In the lab, Fe4As2O11 (P-1) shows a volume of 11.08 Å³/atom (diffraction). When angelellite (Fe4As2O11) is calculated with PBEsol (remark: not the ground state), the average volume per atom is 11.0 A^3/atom.

When a 2D form of USb2O6 (No. 12) (2 layers) is calculated with rVV10, the electron affinity is 4.51 eV.

We ran PBEsol on the (11-20) surface plane of HfTiN (No. 156) (15.5 Å film) and found that its theoretical VBM–CBM gap is 0.00 eV.

When the (11-20) surface plane of Fe5Si (No. 164) (7.9 Å film) is calculated with PBEsol, the γ_surf is 2.75 J/m2.

When Ba2HfS2Se2 (No. 139) is calculated with LDA, the theoretical VBM–CBM gap is 0.61 eV.

We ran SevenNet-l3i5 (machine-learned potential) on calcium-site potassium (K_Ca) (6-fold site) in Ca4PdO6 (No. 167) (1 in 16) and found that its energy of substitution is 4.36 eV.

When silicon-site arsenic (As_Si) in CaRhSi (No. 129) (1 in 8) is calculated with LDA (remark: doubtful: it includes the strain energy of another functional's geometry), the energy of substitution is 0.01 eV.

We ran HSE06 on indium-site tin (Sn_In) in Hf3InN (No. 63) (1 in 6) and found that its density of states within about 0.4 eV of the Fermi energy is 0.366 states/eV per atom.

We ran r2SCAN+SOC on the (10-10) surface plane of Zr2Ta3Ir (No. 194) (4.8 Å film) and found that its γ_surf is 2.52 J/m2.

When Ag substituting for Ni (next to 4 Mn, 4 Ni and 4 Pt) in Mn3Co2Pt3Ni4 (P4mm) (25% Ag) is calculated with PBEsol+SOC, the density of states within about 0.4 eV of the Fermi energy is 1.083 states/eV per atom, the net μ_spin per cell is 16.14 μ_B, the max. atomic spin moment ms is 3.741 μ_B and the maximum absolute m_orb over all atomic sites is 0.057 μ_B.

We ran PBEsol on a (001) film of YIr4Ga6 (about 9 Å thick (on the ordered crystal's own axes)) and found that its theoretical VBM–CBM gap is 0.00 eV.

We ran HSE03 on the (100) surface of TaW6 (I4/mmm) (6.3 Å film) and found that its WF is 4.07 eV.

We ran BEEF-vdW on the (010) surface plane of Rb2CaZn2Se4 (No. 12) (8.2 Å film) and found that its ionization potential (IP) is 4.43 eV.

We ran rMS-RPBEl on a neutral calcium-site vacancy (V_Ca) in CaLaPd2As2 (No. 164) (24-atom cell, from the pure elements) (remark: doubtful: it includes the strain energy of another functional's geometry) and found that its formation energy is 3.93 eV.

When VIr2Se6 (No. 12) is calculated with SevenNet-0 (machine-learned potential), the formation energy is -0.39 eV per atom.

We ran HSE06 on the (010) surface of Ti3Sn (Cmcm) (10.4 Å film) (remark: doubtful: it includes the strain energy of another functional's geometry) and found that its γ_surf is 1.79 J/m2.

When B2AsP (P-4m2) is calculated with GFN1-xTB (tight binding), the ΔE_mix vs. F-43m BP and F-43m BAs is 14.91 meV/atom.

When Cs2Cd2OSe2 (No. 12) is calculated with HSE06, the average volume per atom is 30.0 A^3/atom.

When the (110) surface plane of TiAgZnIn (No. 99) (6.3 Å film) is calculated with r²SCAN, the density of states within about 0.2 eV of the Fermi energy is 0.814 states/eV per atom.

We ran LDA on a neutral nitrogen-site vacancy (V_N) (site 2 of 2) in Sc2N (No. 166) (24-atom cell, N-rich) (remark: doubtful: it includes the strain energy of another functional's geometry) and found that its formation energy is 5.14 eV.

We ran HISS on the (110) surface plane of Pt3Sn4 (No. 12) (8.0 Å film) and found that its density of states within about 0.2 eV of the Fermi energy is 0.410 states/eV per atom.

We ran HSE06 on a neutral H interstitial in IrPdSi (F-43m) (48-atom cell) and found that its density of states within about 0.4 eV of the Fermi energy is 0.274 states/eV per atom.

When a sheet of CdAt2 (P-3m1) (3 layers) is calculated with HLE16, the theoretical minimum direct energy gap is 2.629 eV.

We ran r2SCAN+SOC on sulfur-site bromine (Br_S) (3-fold site) in Ta4AlS8 (No. 216) (12.5% Br) and found that its density of states within about 0.4 eV of the Fermi energy is 0.165 states/eV per atom.